First-principles data

compound & symmetry & system & functional & remark & result & observed \\
\hline
anatase TiO2 & I41/amd & +1.5% biaxial strain in the (001) plane & r2SCAN meta-GGA & - & atomic volume 11 Å3/atom & unstrained TiO2 (I41/amd): volume = 11.17 Å³/atom (diffraction) \\
InOF & Fddd & - & r2SCAN+D3(BJ)-ATM & - & electron effective mass m* 0.26 m0 & - \\
SnAl2BaO6 & P4/mmm & - & r2SCAN meta-GGA & - & E_f -2.5 eV atom⁻¹ & - \\
InSc6YN8 & C2/m & - & PET-MAD-S 1.6 (machine-learned potential) & without LO-TO splitting & ω_max(Γ) 638 cm^-1 & - \\
h-ScN & P63/mmc & uniaxial strain ε = -2% along [0001] & DFT (PBEsol) & without LO-TO splitting & ω_max(Γ) 527 cm^-1 & ScN (Fm-3m): highest zone-centre phonon = 340.7 cm⁻¹ (film, spectroscopic ellipsometry) \\
elpasolite (AlNaK2F6) & - & +2% equibiaxial strain in (110) & r2SCAN meta-GGA & - & theoretical electronic band gap 7.9 eV & - \\
Ga5InP6 & P3m1 & - & DFT (PBEsol) & - & electron effective mass m* 0.16 m0 & - \\
V2Co3Cu3 & C2/m & -3% uniaxial strain along [001] & DFT-LDA & - & theoretical electronic band gap 0.0 eV & - \\
Al2GaInAs3Sb & P21 & external pressure of 3 GPa & PW91 & - & atomic volume 26 Å3/atom & - \\
Ti3O & P312 & +2% equibiaxial strain in (0001) & DFT (PBEsol) & - & atomic volume 14 Å3/atom & unstrained Ti3O (P-31c): volume = 13.72 Å³/atom (diffraction) \\
Pb2SiO4 & I4/mmm & - & r2SCAN meta-GGA & - & theoretical electronic band gap 1.7 eV & - \\
Al10MoW & P312 & uniaxial [1-100] strain of +1%, laterally clamped & EAM (force field) & - & E(ε) − E(0) 0.542 meV/atom; uniaxial stress (tension positive) 0.983 GPa & - \\
Sn3Se2Te & P-3m1 & -1.5% biaxial strain in the (0001) plane & DFT (PBEsol) & - & atomic volume 27 Å3/atom & - \\
NiCuPt & F-43m & - & DFT (PBEsol) & - & atomic volume 14 Å3/atom & - \\
Mg6SiSnGe & Imm2 & - & DFT (PBE) & - & a 4.624 Å; lattice constant b 6.534 Å; unit cell dimension c 13.81 Å; mass density 2.906 g/cm³; mean nearest-neighbor separation 2.787 Å; distance from germanium to the closest atom in its first coordination shell 2.789 Å & - \\
SiGe & R-3m & - & HSE06 hybrid DFT & - & theoretical direct gap Eg,dir 1.061 eV & - \\
KAg2Cl3 & Immm & - & PBE0 & - & theoretical direct gap Eg,dir 3.877 eV & - \\
LuAlLa2O6 & Pm & +0.8% equibiaxial strain in (001) & DFT (PBE) & - & first-shell La bond distance (max.) 2.555 Å; out-of-plane strain ε⊥ for the (001) orientation -1.722 % & - \\
LaYAlGaO6 & R3 & - & GW (G0W0@PBE) & - & theoretical electronic band gap 6.4 eV & - \\
In2GaAlSb4 & Pmm2 & - & PET-MAD-S 1.6+D3(BJ) (machine-learned potential) & - & Debye temperature ΘD from the average sound velocity 217.6 K & - \\
half-Heusler NiHfSi & - & uniaxial [001] strain of +2.25%, laterally clamped & DFT (PBEsol) & - & E(ε) − E(0) 6.692 meV/atom; uniaxial stress (tension positive) 6.080 GPa & - \\
Zn2MgO3 & P3m1 & external pressure of 2 GPa & DFT (PBE) & - & a 3.254 Å; unit cell dimension c 7.928 Å; mass density 4.639 g/cm³; mean nearest-neighbor separation 1.985 Å; distance from oxygen to the closest atom in its first coordination shell 1.977 Å; first-shell O bond distance (max.) 1.998 Å & - \\
Ga2InSc2N5 & Immm & - & DFT (PBEsol) & - & theoretical direct gap Eg,dir 1.513 eV & - \\
MnSrSO2 & P4/mmm & - & DFT (PBE) & - & net magnetic moment μ 0.0 μB/atom & - \\
zincblende GaN & - & +2% equibiaxial strain in (001) & r2SCAN meta-GGA & without LO-TO splitting & ω_max(Γ) 535 cm^-1 & unstrained GaN (F-43m): highest zone-centre phonon = 552 cm⁻¹ \\
CrOBr & - & sheet & HSEsol & - & maximum spin magnetic moment on a single atom 2.949 μB & - \\
AlInN2 & P3m1 & +2% equibiaxial strain in (0001) & DFT-LDA & - & atomic volume 13 Å3/atom & - \\
Pd & I4/mmm & - & SevenNet-l3i5 (machine-learned potential) & - & atomic volume 16 Å3/atom & Pd (Fm-3m): volume = 14.71 Å³/atom (diffraction) \\
Pt3VSe8 & P-3m1 & uniaxial strain ε = +2% along [1-100] & optB86b-vdW & - & net magnetic moment μ 0.1 μB/atom & - \\
layered perovskite Sr2RuO4 & I4/mmm & +2% biaxial strain in the (100) plane & PET-OMat-S (machine-learned potential) & - & atomic volume 14 Å3/atom & unstrained Sr2RuO4 (I4/mmm): volume = 13.75 Å³/atom (diffraction) \\
Cd4Ag5Mg & P4/mmm & - & r2SCAN meta-GGA & - & mean density of states in a window of roughly ±0.2 eV centred on EF 0.241 states/eV per atom & - \\
HgCdTe2 & P3m1 & uniaxial strain ε = -0.5% along [11-20] & DFT (PBEsol) & - & mean transverse strain ε_trans 0.179 % & - \\